Simulation summary

| Formula | Symmetry | Functional | Remark | Result | measured |
|---|---|---|---|---|---|
| C18H16N2O6 | P-1 | r2SCAN+rVV10 | - | V$_{zz}$(N) -9.24 ×10²¹ V/m²; (V$_{xx}$ − V$_{yy}$)/V$_{zz}$ at the N site 0.45; N quadrupolar coupling constant C$_Q$ (absolute value) 4.56 MHz; highest ν$_{NQR}$(N) 3.94 MHz | - |
| Zr$_2$NbC$_3$ | Pnma, #62 | r2SCAN | - | bare plasma frequency ω$_{pl}$ 4.47 eV; √⟨v_F²⟩ 6.19 ×10⁵ m/s; resistivity–mean free path product (ρλ) 15.8 ×10⁻¹⁶ Ω m²; minimum plasma frequency 4.21 eV; highest plasma frequency ω$_p$ in any direction 4.75 eV; ρλ along the most favorable axis 14.0 ×10⁻¹⁶ Ω m² | - |
| CrI$_2$F$_2$ | Cmmm, #65 | HSE06 | - | size of the largest magnetic moment inside any chromium atomic sphere 2.54 μB | - |
| LaY2RhAl3Si2 | Amm2 | r2SCAN | - | real part of the dielectric function at 633 nm 10; imaginary part of the dielectric function at 633 nm 21 | - |
| HfNbB$_4$ | Immm, #71 | r2SCAN | - | V$_{zz}$(Hf) 10.4 ×10²¹ V/m²; (V$_{xx}$ − V$_{yy}$)/V$_{zz}$ at the Hf site 0.04; Hf quadrupolar coupling constant C$_Q$ (absolute value) 845 MHz; highest ν$_{NQR}$(Hf) 181 MHz; V$_{zz}$(Nb) 4.26 ×10²¹ V/m²; (V$_{xx}$ − V$_{yy}$)/V$_{zz}$ at the Nb site 0.18 | - |
| SrHgAs2O7 | P-1 | r2SCAN | - | K/G 2.69; longitudinal wave velocity 4.25 km s⁻¹; speed of sound (transverse waves) 2.12 km s⁻¹; v$_m$ 2.38 km s⁻¹; Θ$_D$ 293 K; minimum lattice thermal conductivity κ$_{min}$ 0.81 W m-1 K-1 | - |
| C$_{14}$H$_{14}$N$_2$O$_4$S | P-1, #2 | r2SCAN+rVV10 | - | average volume of carbon atoms by Bader partitioning 10.4 Å3; average volume of hydrogen atoms by Bader partitioning 6.2 Å3; average volume of oxygen atoms by Bader partitioning 17.2 Å3; average volume of nitrogen atoms by Bader partitioning 10.1 Å3; average volume of sulfur atoms by Bader partitioning 5.7 Å3 | - |
| Tl3CrPu2Se6 | C2/m | r2SCAN+rVV10 | - | 6s-projected electron count per Tl site in the occupied bands 1.9; DOS-weighted average of E − E$_{VBM}$ over occupied Tl 6s states -5.14 eV; 6p-projected electron count per Tl site in the occupied bands 0.9; 3d-projected electron count per Cr site in the occupied bands 4.7; DOS-weighted average of E − E$_{VBM}$ over occupied Cr 3d states -2.59 eV; 6d-projected electron count per Pu site in the occupied bands 2.0 | - |
| Ba$_3$In$_2$O$_6$ | I4/mmm, #139 | GW (G0W0 from r2SCAN) | - | calculated E$_g$ 2.51 eV | band gap = 2.8 eV (tetragonal, powder) |
| Cu$_3$Au$_2$Zn$_2$ | C2/m, #12 | r2SCAN | metallic, and in good metals electrons carry most of the heat | K/G 4.25; longitudinal wave velocity 3.86 km s⁻¹; speed of sound (transverse waves) 1.63 km s⁻¹; v$_m$ 1.85 km s⁻¹; Θ$_D$ 228 K; minimum lattice thermal conductivity κ$_{min}$ 0.68 W m-1 K-1 | - |
| MgMn3TiO8 | C2/m | r2SCAN+U | - | electron effective mass m* 3.00 m_e | - |
| CaRhSn | P-62m, #189 | r2SCAN | - | interband imaginary permittivity ε″ at 3 eV 8.9; interband imaginary permittivity ε″ at 5 eV 5.0 | - |